Simulation summary

WLiNa2O3F3 (R3, #146) / r2SCAN / unit cell dimension a: 5.308 Å / cell parameter along the c axis: 15.06 Å / ρ: 4.634 g/cm3 / mean distance to the closest neighbouring atom: 1.988 Å
Ta9Ir (C2/m) / r2SCAN / unit cell dimension a: 13.88 Å / lattice constant b: 4.650 Å / cell parameter along the c axis: 5.663 Å / ρ: 17.21 g/cm3 / mean distance to the closest neighbouring atom: 2.807 Å / interaxial angle β in the conventional cell: 105.9 deg
TaMo2O8 (C2/m) / PBEsol / unit cell dimension a: 9.351 Å / lattice constant b: 5.894 Å / cell parameter along the c axis: 6.586 Å / ρ: 4.663 g/cm3 / mean distance to the closest neighbouring atom: 1.811 Å / interaxial angle β in the conventional cell: 100.7 deg
Ta6W5Ru (Immm) / r2SCAN / unit cell dimension a: 4.555 Å / lattice constant b: 6.441 Å / cell parameter along the c axis: 13.63 Å / ρ: 17.49 g/cm3 / mean distance to the closest neighbouring atom: 2.780 Å
Al2CoPd6 (Fmmm, #69), biaxially strained by -1% in the (001) plane / PBEsol / unit cell dimension a: 3.946 Å / lattice constant b: 10.30 Å / cell parameter along the c axis: 12.18 Å / ρ: 10.08 g/cm3 / mean distance to the closest neighbouring atom: 2.527 Å / shortest Al nearest-neighbour distance: 2.521 Å
Ca2Rh3Zn (R-3m), -1% uniaxial strain along [0001] / r2SCAN / unit cell dimension a: 5.453 Å / cell parameter along the c axis: 12.32 Å / ρ: 7.136 g/cm3 / mean distance to the closest neighbouring atom: 2.725 Å / shortest Zn nearest-neighbour distance: 2.587 Å / d_max from Zn to its first coordination shell: 2.587 Å
SnGe2SSe5 (Cm, #8) / HSE06+D3 / unit cell dimension a: 6.294 Å / lattice constant b: 10.87 Å / cell parameter along the c axis: 6.293 Å / ρ: 5.329 g/cm3 / mean distance to the closest neighbouring atom: 2.505 Å / interaxial angle β in the conventional cell: 90.67 deg
titanium(IV) carbide (P63/mmc, #194) / r2SCAN / unit cell dimension a: 3.043 Å / cell parameter along the c axis: 5.366 Å / ρ: 4.620 g/cm3 / mean distance to the closest neighbouring atom: 2.211 Å / shortest C nearest-neighbour distance: 2.211 Å / d_max from C to its first coordination shell: 2.211 Å [lab value: a = 3.06 Å (hexagonal martensite, deformation-induced martensite); TiC (cubic fcc, Fm-3m): density = 4.91 g/cm³]
Pt2PdTeSe5 (Cm) / PBEsol / unit cell dimension a: 6.595 Å / lattice constant b: 11.43 Å / cell parameter along the c axis: 4.884 Å / ρ: 9.191 g/cm3 / mean distance to the closest neighbouring atom: 2.531 Å / interaxial angle β in the conventional cell: 90.19 deg
CsKTeSe (P3m1), -1.2% uniaxial strain along [11-20] / HSE06 / unit cell dimension a: 5.590 Å / cell parameter along the c axis: 6.722 Å / ρ: 3.486 g/cm3 / mean distance to the closest neighbouring atom: 3.082 Å / shortest Te nearest-neighbour distance: 2.587 Å / d_max from Te to its first coordination shell: 2.587 Å
B19 AuTi martensite, at a pressure of 2.5 GPa / PBEsol / unit cell dimension a: 4.570 Å / lattice constant b: 2.862 Å / cell parameter along the c axis: 4.889 Å / ρ: 12.72 g/cm3 / mean distance to the closest neighbouring atom: 2.777 Å / shortest Ti nearest-neighbour distance: 2.777 Å [lab value: AuTi (Pmma): a = 4.632, b = 2.949, c = 4.886 Å (polycrystal, 300 K, X-ray diffraction, on the paper's own axes)]
ZrPt2Se6 (C2/m), +1.2% biaxial strain in the (001) plane / HSE06+D3 / unit cell dimension a: 14.22 Å / lattice constant b: 3.765 Å / cell parameter along the c axis: 8.081 Å / ρ: 7.623 g/cm3 / mean distance to the closest neighbouring atom: 2.525 Å / shortest Pt nearest-neighbour distance: 2.464 Å
FeY6Sb2 (P-62m, #189) / PBEsol / unit cell dimension a: 8.118 Å / cell parameter along the c axis: 4.079 Å / ρ: 5.940 g/cm3 / mean distance to the closest neighbouring atom: 3.018 Å [lab value: a = 8.158, c = 4.193 Å (diffraction)]
ordered Sb2S0.5Se0.5Te2, two-dimensional (2D) nanosheet, uniaxial strain of -2% parallel to the shortest primitive vector / r2SCAN / unit cell dimension a: 4.090 Å / lattice constant b: 7.382 Å / mean distance to the closest neighbouring atom: 2.831 Å / separation of the outermost nuclei along the surface normal: 7.473 Å / shortest Te nearest-neighbour distance: 2.878 Å / d_max from Te to its first coordination shell: 3.336 Å
HfU2 (P6/mmm, #191) / PBEsol / unit cell dimension a: 4.857 Å / cell parameter along the c axis: 2.875 Å / ρ: 18.50 g/cm3 / mean distance to the closest neighbouring atom: 2.828 Å
AlLuZnSe4 (I-4, #82) / PBEsol / unit cell dimension a: 6.100 Å / cell parameter along the c axis: 9.929 Å / ρ: 5.243 g/cm3 / mean distance to the closest neighbouring atom: 2.443 Å / shortest Se nearest-neighbour distance: 2.393 Å / d_max from Se to its first coordination shell: 2.687 Å
chromium heminitride (Pbcn, #60) / PBEsol / unit cell dimension a: 4.375 Å / lattice constant b: 5.456 Å / cell parameter along the c axis: 4.675 Å / ρ: 7.023 g/cm3 / mean distance to the closest neighbouring atom: 1.890 Å [lab value: Cr2N (hexagonal, P-31m): density = 6.51 g/cm³ (theoretical density)]
Sn2PbS3 (P-3m1, #164) / r2SCAN / unit cell dimension a: 4.148 Å / cell parameter along the c axis: 10.16 Å / ρ: 5.929 g/cm3 / mean distance to the closest neighbouring atom: 2.921 Å / shortest S nearest-neighbour distance: 2.909 Å / d_max from S to its first coordination shell: 2.978 Å
SnSi2O6 (C222, #21) / r2SCAN / unit cell dimension a: 5.188 Å / lattice constant b: 9.555 Å / cell parameter along the c axis: 5.870 Å / ρ: 3.091 g/cm3 / mean distance to the closest neighbouring atom: 1.646 Å / shortest O nearest-neighbour distance: 1.608 Å
WMg4Te3O16 (C2, #5), biaxially strained by -3% in the (001) plane / HSE06 / unit cell dimension a: 9.102 Å / lattice constant b: 10.90 Å / cell parameter along the c axis: 6.677 Å / ρ: 6.072 g/cm3 / mean distance to the closest neighbouring atom: 1.888 Å / shortest Te nearest-neighbour distance: 1.822 Å
ordered Cd0.625Hg0.375S (P3m1, #156), 25% unlike-species pairs, P3m1 ordering / r2SCAN / unit cell dimension a: 4.181 Å / cell parameter along the c axis: 27.20 Å / ρ: 5.727 g/cm3 / mean distance to the closest neighbouring atom: 2.554 Å
Zr2Ta2NbCo (C2/m), +1% uniaxial strain along [001] / r2SCAN / unit cell dimension a: 8.944 Å / lattice constant b: 5.563 Å / cell parameter along the c axis: 5.325 Å / ρ: 10.31 g/cm3 / mean distance to the closest neighbouring atom: 2.777 Å / shortest Zr nearest-neighbour distance: 3.051 Å
Zr2FeIr2CoAl2 (P-4m2), +1% uniaxial strain along [001] / PBEsol / unit cell dimension a: 4.338 Å / cell parameter along the c axis: 6.234 Å / ρ: 10.41 g/cm3 / mean distance to the closest neighbouring atom: 2.670 Å / shortest Fe nearest-neighbour distance: 2.669 Å / d_max from Fe to its first coordination shell: 2.670 Å
ordered Mo0.25W0.75Rh2 (Cm, #8), ordered Cm structure / r2SCAN / unit cell dimension a: 5.505 Å / lattice constant b: 8.748 Å / cell parameter along the c axis: 7.228 Å / ρ: 14.29 g/cm3 / mean distance to the closest neighbouring atom: 2.693 Å
YCu2BiO2Se2 (Cmm2), at 15 GPa / r2SCAN / unit cell dimension a: 5.359 Å / lattice constant b: 16.04 Å / cell parameter along the c axis: 8.272 Å / ρ: 8.619 g/cm3 / mean distance to the closest neighbouring atom: 2.321 Å / shortest Y nearest-neighbour distance: 2.223 Å
Cu2Pd3Mg (P-3m1, #164) / r2SCAN / unit cell dimension a: 4.279 Å / cell parameter along the c axis: 5.248 Å / ρ: 9.393 g/cm3 / mean distance to the closest neighbouring atom: 2.594 Å / shortest Cu nearest-neighbour distance: 2.580 Å / d_max from Cu to its first coordination shell: 2.668 Å
Pt2Se3 (R-3m, #166), biaxially strained by -1% in the (0001) plane / r2SCAN+D3(BJ) / unit cell dimension a: 3.701 Å / cell parameter along the c axis: 50.67 Å / ρ: 10.39 g/cm3 / mean distance to the closest neighbouring atom: 2.475 Å / shortest Se nearest-neighbour distance: 2.429 Å / d_max from Se to its first coordination shell: 2.510 Å
ordered Mg0.6Hg0.4S0.2Te0.8 (R3m, #160), under uniaxial strain of +1% in the [1-100] direction / HSE06 / unit cell dimension a: 4.525 Å / cell parameter along the c axis: 54.95 Å / ρ: 5.235 g/cm3 / mean distance to the closest neighbouring atom: 2.727 Å / shortest Te nearest-neighbour distance: 2.766 Å / d_max from Te to its first coordination shell: 2.832 Å
Ti3NiGe2Si2 (Pmm2) / r2SCAN / unit cell dimension a: 3.675 Å / lattice constant b: 6.810 Å / cell parameter along the c axis: 4.729 Å / ρ: 5.664 g/cm3 / mean distance to the closest neighbouring atom: 2.493 Å
Zn3Be3SeTe5 (P3m1, #156) / PBEsol / unit cell dimension a: 4.067 Å / cell parameter along the c axis: 20.16 Å / ρ: 5.404 g/cm3 / mean distance to the closest neighbouring atom: 2.446 Å
MgCd2S2Se (I4mm) / PBEsol / unit cell dimension a: 3.842 Å / cell parameter along the c axis: 16.29 Å / ρ: 5.417 g/cm3 / mean distance to the closest neighbouring atom: 2.642 Å
Hf4N (Cmce), at 2.5 GPa / r2SCAN / unit cell dimension a: 6.339 Å / lattice constant b: 11.17 Å / cell parameter along the c axis: 5.111 Å / ρ: 13.36 g/cm3 / mean distance to the closest neighbouring atom: 2.209 Å / shortest N nearest-neighbour distance: 2.203 Å